DFT results

crystal	space group	case	functional	result	lab value
SrMg₃PbN₄	Cm	+1.5% strain applied along the [001] axis	DFT-PBEsol	computed min. direct gap 0.450 eV	-
Cd5S4Se	I4/m	-2% uniaxial strain along [001]	DFT-PBEsol	energy difference ΔE with respect to the unstrained lattice 3.246 meV atom⁻¹; applied uniaxial stress (σ > 0 for tension) -2.553 GPa	-
Pd₄Ag₂ZnHg	P4/mmm	-	DFT-PBEsol	density of states N(E) averaged over approximately EF ± 0.2 eV 0.261 states/eV per atom; G_Hill 40.78 GPa; isotropic Young's modulus in the Voigt–Reuss–Hill (VRH) scheme 112.4 GPa; elastic constant C11 209.2 GPa; elastic constant C12 101.0 GPa; elastic constant C13 150.4 GPa	-
D03 Fe₃Ge	-	-	DFT (LDA)	average volume per atom 11 Å3/atom	Fe3Ge (P63/mmc): volume 12.21 Å³/atom (diffraction)